Q: What does DFT (r2SCAN) give for Ni<sub>2</sub>PdPt (Pmmm, no. 47)?
A: The calculated bandgap energy is 0.00 eV.

Q: What does DFT (r2SCAN) give for C<sub>3</sub>Hf<sub>8</sub>In<sub>2</sub>N<sub>3</sub> (P-3m1, no. 164)?
A: The calculated bandgap energy is 0.00 eV.

Q: What does hybrid DFT (HSE06) give for AcCa<sub>2</sub>CuS<sub>4</sub> (Cmcm, no. 63)?
A: The calculated bandgap energy is 2.16 eV.

Q: What does r2SCAN+rVV10 give for orthorhombic CeCl2F2 (Cmmm)?
A: The calculated bandgap energy is 1.10 eV.

Q: What does r2SCAN+rVV10 give for C<sub>7</sub>H<sub>5</sub>N<sub>3</sub>O (P2<sub>1</sub>/c, no. 14)?
A: The calculated bandgap energy is 2.63 eV.

Q: What does hybrid DFT (HSE06) give for LiMn2I6 (P-31m)?
A: The calculated bandgap energy is 0.00 eV.

Q: What does DFT (r2SCAN) give for In<sub>5</sub>Pt (I4/mcm, no. 140)?
A: The calculated bandgap energy is 0.00 eV.

Q: What does hybrid DFT (HSE06) give for BaGaB4O8(OH)·H2O (C2/c)?
A: The calculated bandgap energy is 7.03 eV.

Task: estimate the hybrid DFT (HSE06) result for C<sub>12</sub>H<sub>10</sub>CoKN<sub>10</sub> (C2/c, no. 15).
Answer: calculated bandgap energy 5.86 eV

Q: What does hybrid DFT (HSE06) give for bromobenzeneboronic acid (P-1, no. 2)?
A: The calculated bandgap energy is 4.54 eV.

Task: estimate the hybrid DFT (HSE06) result for CCe<sub>3</sub>Cl<sub>5</sub> (C2/c, no. 15).
Answer: calculated bandgap energy 3.22 eV

Q: What does r2SCAN+rVV10 give for Ag<sub>2</sub>Cl<sub>7</sub>CsK<sub>2</sub> (I4/mmm, no. 139)?
A: The calculated bandgap energy is 0.00 eV.

Q: What does DFT (r2SCAN) give for Au<sub>8</sub>Ni<sub>2</sub>Zn (C2/m, no. 12)?
A: The calculated bandgap energy is 0.00 eV.

Task: estimate the hybrid DFT (HSE06) result for As<sub>4</sub>Cd<sub>2</sub>Sn (Pnma, no. 62).
Answer: calculated bandgap energy 0.72 eV

Task: estimate the hybrid DFT (HSE06) result for delafossite AgLuO<sub>2</sub>.
Answer: calculated bandgap energy 3.50 eV

Q: What does hybrid DFT (HSE06) give for Ca6MnN5 (P63/mcm)?
A: The calculated bandgap energy is 2.38 eV.

Task: estimate the hybrid DFT (HSE06) result for KZn3F9 (P6/mmm).
Answer: calculated bandgap energy 0.00 eV

Task: estimate the hybrid DFT (HSE06) result for GeSe (I4/m).
Answer: calculated bandgap energy 1.54 eV
Experiment gives GeSe (Pnma) a band gap of 1.13 eV (single crystal, room-temperature absorption).

Q: What does hybrid DFT (HSE06) give for DyNa<sub>3</sub>Se<sub>6</sub>Sm<sub>2</sub> (C2/m, no. 12) (remark: 4f levels left out)?
A: The calculated bandgap energy is 2.56 eV.

Task: estimate the hybrid DFT (HSE06) result for C<sub>16</sub>H<sub>20</sub>N<sub>10</sub>O<sub>8</sub>Zn (P-1, no. 2).
Answer: calculated bandgap energy 4.51 eV

Q: What does r2SCAN+rVV10 give for C6H8CdClO3P (C2/c)?
A: The calculated bandgap energy is 3.95 eV.

Q: What does hybrid DFT (HSE06) give for dicobalt nitride (Pbcn, no. 60)?
A: The calculated bandgap energy is 0.15 eV.

Q: What does DFT (r2SCAN) give for CaNRh (P4<sub>2</sub>/mmc, no. 131)?
A: The calculated bandgap energy is 0.00 eV.

Task: estimate the DFT (r2SCAN) result for Cu<sub>2</sub>LaSi<sub>2</sub> (I4/mmm, no. 139).
Answer: calculated bandgap energy 0.00 eV
In experiments on it, the band gap is 0 eV (ThCr2Si2 type, a metal, no gap).